{"formula": "NaVN2", "sg": "Fd-3m", "xc": "PET-MAD-S 1.6 (machine-learned potential)", "average volume per atom [A^3/atom]": 17}
{"formula": "P1 Se1 U1", "sg": "No. 129", "measured": "volume = 21.30 Å³/atom (diffraction)", "xc": "PBEsol", "average volume per atom [A^3/atom]": 20}
{"formula": "Co2 Ni2 Pt3", "sg": "No. 107", "xc": "EAM (force field)", "average volume per atom [A^3/atom]": 13}
{"formula": "Ge2 Pb1 Rb2 Te4", "sg": "No. 12", "xc": "SevenNet-0 (machine-learned potential)", "average volume per atom [A^3/atom]": 37}
{"formula": "ScBr2I", "sg": "C2/m", "xc": "rev-vdW-DF2", "average volume per atom [A^3/atom]": 33}
{"formula": "C1 O2", "sg": "No. 166", "case": "pressure: 0.5 GPa", "measured": "C1 O2 (Pa-3) at ambient pressure: volume = 14.82 Å³/atom (150 K, diffraction)", "xc": "LDA", "average volume per atom [A^3/atom]": 11}
{"formula": "Al3 Ga1 In1 Sb5", "sg": "No. 160", "case": "29% unlike-species pairs, R3m ordering", "xc": "PBEsol", "average volume per atom [A^3/atom]": 30}
{"formula": "Ge4 S1 Se1 Sn4 Te6", "sg": "No. 2", "case": "+2.4% (001) biaxial strain", "xc": "PET-MAD-S 1.6 (machine-learned potential)", "average volume per atom [A^3/atom]": 29}
{"formula": "Ba2Cu2HfS5", "sg": "C2/m", "xc": "r2SCAN+rVV10", "average volume per atom [A^3/atom]": 22}
{"formula": "Ta2CoMo6", "sg": "C2/m", "xc": "r2SCAN", "average volume per atom [A^3/atom]": 16}
{"formula": "Pb1 Pt10 Si1", "sg": "No. 47", "xc": "r2SCAN", "average volume per atom [A^3/atom]": 16}
{"formula": "O1 S2 Y2", "sg": "No. 14", "measured": "volume = 19.20 Å³/atom (293 K, diffraction)", "xc": "r2SCAN", "average volume per atom [A^3/atom]": 19}
{"formula": "F6 Li2 W1", "sg": "No. 162", "case": "33% unlike-species pairs, P-31m ordering", "xc": "r2SCAN", "average volume per atom [A^3/atom]": 11}
{"formula": "Br1 C3 F1 Te3", "sg": "No. 14", "case": "pressure: 4 GPa", "xc": "BEEF-vdW", "average volume per atom [A^3/atom]": 22}
{"formula": "V6AlGa", "sg": "P-4m2", "case": "-0.5% biaxial strain in the (001) plane", "xc": "PET-OMat-S (machine-learned potential)", "average volume per atom [A^3/atom]": 14}
{"formula": "O9 Sc4 Sr3", "sg": "No. 146", "xc": "SevenNet-0+D3(BJ) (machine-learned potential)", "average volume per atom [A^3/atom]": 14}
{"formula": "Ag3 Ti1", "sg": "No. 129", "xc": "PET-MAD-S 1.6 (machine-learned potential)", "average volume per atom [A^3/atom]": 17}
{"formula": "Al3BAs3Sb", "sg": "Amm2", "case": "-3% uniaxial strain along [001]", "xc": "PBEsol", "average volume per atom [A^3/atom]": 22}
{"formula": "Ta8Co3NiAl12", "sg": "R-3m", "case": "at 7.5 GPa", "xc": "EAM (force field)", "remark": "doubtful: it relaxed to a cell whose proportions differ from the given one's by over 8%", "average volume per atom [A^3/atom]": 15}
{"formula": "Co1 Pd3 Sn4", "sg": "No. 164", "xc": "PBEsol", "average volume per atom [A^3/atom]": 19}
{"formula": "WNi7", "sg": "Fm-3m", "xc": "SevenNet-l3i5 (machine-learned potential)", "average volume per atom [A^3/atom]": 11}
{"formula": "Mn3 Pt1", "sg": "No. 115", "measured": "Mn3 Pt1 (Pm-3m): volume = 14.08 Å³/atom (diffraction)", "xc": "SevenNet-0 (machine-learned potential)", "remark": "doubtful", "average volume per atom [A^3/atom]": 13}
{"formula": "LaPtAlGe", "sg": "Cmcm", "xc": "PBEsol", "average volume per atom [A^3/atom]": 21}
{"formula": "CrRh4CoAl2", "sg": "P4/mmm", "xc": "PBEsol", "average volume per atom [A^3/atom]": 13}